[r2SCAN with HSE06 band edges] ordered Cd0.75Zn0.25O [Pmn2_1], Cl(O), Wyckoff position 4b at (0.23, 0.68, 0.6), most favourable chemical potential limit for the defect (remark: further charges may be stable; Its formation energy is below zero at every Fermi level, so either the crystal takes up this defect in bulk, or a competing phase that would limit it isn't listed): E_form (E_F at midgap) = -1.07 eV
[r2SCAN meta-GGA] NaTlIrF6 [P-31c], 193Ir Mössbauer effect: ΔE_Q(Ir) = 6.96 mm/s, iridium electric field gradient (V_zz) = 45.2 ×10²¹ V/m², iridium electric field gradient (EFG) asymmetry parameter = 0.00
[r2SCAN meta-GGA] CrMnRuSi [I-4m2]: local magnetic moment on Cr = -2.76 μ_B, local magnetic moment on Mn = 3.32 μ_B, local magnetic moment on Ru = 0.37 μ_B
[r2SCAN meta-GGA] SrIrAl2 [R-3m]: visible transmittance T_vis at a film thickness of 10 nm = 38 %
[HSE06 hybrid DFT] (InxDy1−x)2O3 (x = 0.75) [Ia-3], random solid solution (remark: 4f levels left out): calculated band gap bowing parameter = 0.66 eV
[r2SCAN shifted to the HSE06 gap] Cs3BiF7 [Cm]: n(589 nm) nearly ⊥ ab = 1.55, n(589 nm) at 6° from the a axis = 1.58
[G0W0 from r2SCAN] hexagonal LaBr3 [P63/m], on the r2SCAN+rVV10 structure: calculated E_g (direct) = 5.56 eV [observed: optical gap 5.4 eV (10 K, synchrotron luminescence excitation spectra)]
[r2SCAN+rVV10] Pb(001) bonded to Li2CO3(001): interfacial distance = 3.16 Å
[r2SCAN with HSE06 band edges] barium metaniobate [Pbam], V(O), Wyckoff position 4g (0.09, 0.35, 0), chemical potential limit giving the lowest defect formation energy (remark: further charges may be stable): E_form (E_F at midgap) = -1.46 eV
[r2SCAN with HSE06 band edges] beta-lithium phosphate, Mn(Li), Wyckoff position 4b at (0.25, 0.33, 0.5), most favourable chemical potential limit for the defect (remark: further charges may be stable): E_form (E_F at midgap) = 0.74 eV
[HSE06+SOC] WMo3Te2Se6 [P3m1], holes: maximum power factor divided by relaxation time at 300 K = 8.7 ×10¹⁰ W/(m K² s), maximum power factor divided by relaxation time at 600 K = 14 ×10¹⁰ W/(m K² s), maximum power factor divided by relaxation time at 900 K = 17 ×10¹⁰ W/(m K² s)
[r2SCAN+U+rVV10] Mn3PtO8 [R-3m]: square root of the per-axis mean-square displacement (MSD) of Mn at 0 K = 0.036 Å, square root of the per-axis mean-square displacement (MSD) of Pt at 0 K = 0.026 Å, square root of the per-axis mean-square displacement (MSD) of O at 0 K = 0.050 Å
[r2SCAN meta-GGA] Pd12PtSn3 [P4/mmm]: platinum electric field gradient (V_zz) = -5.37 ×10²¹ V/m², platinum electric field gradient (EFG) asymmetry parameter = 0.00
[r2SCAN meta-GGA] CsOsWO6 [Imma]: magnitude of e²qQ/h at the Os site = 320 MHz, highest Os NQR frequency = 161 MHz
[r2SCAN+rVV10 with HSE06 band edges] YSbS3 [P21/m], Mn on Sb's site, in the growth that favours it most (remark: further charges may be stable): E_form (E_F at midgap) = 0.49 eV
[r2SCAN meta-GGA] CaAuAs [P63/mmc]: gold electric field gradient (V_zz) = 41.9 ×10²¹ V/m², gold electric field gradient (EFG) asymmetry parameter = 0.00
[r2SCAN with HSE06 band edges] SrBi2O6 [P-31m], Sr(i), host decomposition products as atomic reservoirs (remark: further charges may be stable): E_form (E_F at midgap) = 0.66 eV
[HSE06 hybrid DFT] MgGa2SnAs4 [I-42m], Cr(Sn): trap level E_t − E_v (0/-) = 0.32 eV, trap depth E_c − E_t (0/-) = 0.84 eV
[r2SCAN with HSE06 band edges] aragonite-type praseodymium borate, Ge(B), under the most favorable growth conditions for the defect (remark: further charges may be stable): charge-state +1 formation energy (E_F at the VB maximum) = -0.70 eV
[HSE06 hybrid DFT] 1T-platinum disulfide, F(S): trap level E_t − E_v (+/0) = 0.47 eV, trap depth E_c − E_t (+/0) = 0.75 eV, trap level E_t − E_v (0/-) = 0.95 eV, trap depth E_c − E_t (0/-) = 0.27 eV
[r2SCAN meta-GGA] Sc4Ti3O12 [P1]: square root of the per-axis mean-square displacement (MSD) of Sc at 0 K = 0.041 Å, square root of the per-axis mean-square displacement (MSD) of Ti at 0 K = 0.040 Å, square root of the per-axis mean-square displacement (MSD) of O at 0 K = 0.054 Å
[r2SCAN+U with HSE06's shift] melt-quenched amorphous B22.8La12.4Al4.8O60 (remark: a learned potential made the glass): calculated optical band gap E_g from the Tauc plot = 6.279 eV, index of refraction (n) for 633 nm light = 1.752
[r2SCAN+rVV10 shifted to the HSE06 gap] Au2Sb3Xe2F19 [P-1]: α_direct at λ = 589 nm = 0.00 per μm, ideal PCE at 0.5 μm absorber thickness (direct transitions only) = 13.4 %
[r2SCAN+SOC] CrRuIr4 [C2/m]: magneto-crystalline anisotropy energy density K_MCA = 4.96 MJ/m³, magnetocrystalline anisotropy energy = 2.6 meV per magnetic atom